A two-dimensional (2D) nanosheet of Sb₄S₃SeTe₂ (uniaxial ΔL/L0 = +2.4% along the in-plane direction orthogonal to a shortest lattice vector) was studied in PBE+D3(BJ) (remark: doubtful), where its valence band maximum below the vacuum level equals 5.11 eV.

Within GW (G0W0@PBE), lithium phosphide (Li₂P₃) (C2/m) (at p = 6 GPa) (remark: doubtful: the step to a band edge, which was taken from another method's bands, may not hold here) is found to have a calculated band-gap energy of 1.26 eV.

Within PW91, cubic rubidium cadmium trichloride is found to have a Voigt-Reuss-Hill Poisson ratio ν_VRH of 0.311, an aggregate compressional wave velocity VP of 3.756 km s⁻¹, a shear sound speed (polycrystalline) of 1.966 km s⁻¹ and a Debye temperature ΘD from the average sound velocity of 212.1 K.

strontium hafnium oxide (R3m) was studied in DFT-PBEsol (remark: doubtful), where its volume per atom equals 13.7 Å3/atom.

Within HSE06@PBE, Mg₄S₂SeTe (P2/m) is found to have a calculated band-gap energy of 1.53 eV.

Ca₂H₃NO₆ (P-62m) was studied in DFT-r2SCAN, where its directionally averaged hole effective mass (harmonic mean) equals 3.395 m_e.

Within rev-vdW-DF2, vanadium tungsten molybdenum sulfide (V₂WMoS₈) (P-6m2) is found to have a N(E) within ~0.4 eV of EF of 0.321 states/eV per atom, a spin polarization P close to the Fermi level of -15.81 % and a largest on-site spin moment of 0.648 Bohr magnetons.

CsPbCl3 (Amm2) was studied in DFT-PBEsol, where its ρ equals 4.322 g cm⁻³, its mean nearest-neighbour distance equals 2.969 Å, its cell length a equals 5.686 Å, its b equals 10.98 Å, its c equals 10.98 Å and its shortest distance between lead and a neighbouring atom equals 2.833 Å. Experimentally, CsPbCl3 (cubic perovskite, Pm-3m) has a density of 4.168 g/cm³ (323 K, X-ray).

Within DFT-PBE, lanthanum gold tin arsenide (La₂Au₂SnAs) (P-6m2) (-3% biaxial strain parallel to (0001), zero out-of-plane strain) is found to have a N(E) within ~0.2 eV of EF of 0.905 states/eV per atom and an average in-plane stress (σxx + σyy)/2 (tensile > 0) of -7.109 GPa.

Within SevenNet-l3i5 (machine-learned potential), copper aluminum gallium oxide (Cu₂AlGaO₄) (P-3m1) is found to have an elastic modulus C44 of 32.46 GPa.

Within SevenNet-0 (machine-learned potential), Sr3Hf2NbO9 (P-3m1) is found to have a volume per atom of 14.0 Å3/atom.

Within PET-MAD-S 1.6 (machine-learned potential), In₄PAs₂Sb (R3m) is found to have a ΔEf of -0.32 eV atom⁻¹.

Within DFT-r2SCAN, K2BaV4O12 (I-4) is found to have a net spin moment of 0.00 μB per atom.

Within PBE+D3(BJ), lithium tin lead iodide (Li₂SnPbI₆) (P4/mmm) (remark: doubtful: it includes the strain energy of another functional's geometry) is found to have a ΔEf of -0.80 eV atom⁻¹.

Within DFT-PBEsol, SrMnSb2 (I-4m2) (at 8 GPa) is found to have a largest on-site spin moment of 3.284 Bohr magnetons. Measurements on SrMnSb2 (orthorhombic Pnma) at ambient pressure find an ordered moment of 3.8 μB (for Mn, neutron diffraction).

Within DFT-PBEsol, TiCoBi (F-43m) is found to have a directionally averaged hole effective mass (harmonic mean) of 0.667 m_e, a VRH shear modulus G of 59.84 GPa, a Young's modulus E in the Hill approximation of 156.8 GPa, an elastic modulus C11 of 247.1 GPa and an elastic modulus C12 of 83.28 GPa.

Within WC, PdZn3 (P-6m2) is found to have a N(E) within ~0.2 eV of EF of 0.319 states/eV per atom and a Fermi-surface average of vF of 7.969 10⁵ m/s.

Within DFT-PBEsol, 21R-SiC (R3m) is found to have a calculated band-gap energy of 1.74 eV. In experiments on it, the band gap is 2.86 eV (21R, exciton energy gap, at 4.2 or 6 K).

iridium cobalt platinum silicide (IrCo₂PtSi₄) (Pm) was studied in DFT-PBEsol, where its N(E) within ~0.2 eV of EF equals 0.287 states/eV per atom.

MoSSe (P-3m1) (at p = 2 GPa) was studied in rev-vdW-DF2, where its N(E) within ~0.2 eV of EF equals 0.399 states/eV per atom.

Within DFT-PBEsol, a two-dimensional (2D) nanosheet of tungsten(IV) selenide is found to have a CBM depth below vacuum of 3.46 eV.

A two-dimensional (2D) nanosheet of BiSc₂SbSe₄Te₂ (-1% in-plane biaxial strain) was studied in DFT-HSE06 (remark: doubtful), where its valence band maximum below the vacuum level equals 4.74 eV.

Within DFT-PBEsol, tetragonal perovskite lead(II) titanate (in the BaTiO₃ lattice) is found to have a calculated Eg^dir of 1.903 eV.

PtFeNiAl intermetallic (F-43m) was studied in DFT-r2SCAN, where its N(E) within ~0.2 eV of EF equals 0.806 states/eV per atom, its Fermi-surface average of vF equals 3.502 10⁵ m/s, its spin polarization P close to the Fermi level equals -52.59 % and its largest on-site spin moment equals 3.174 Bohr magnetons.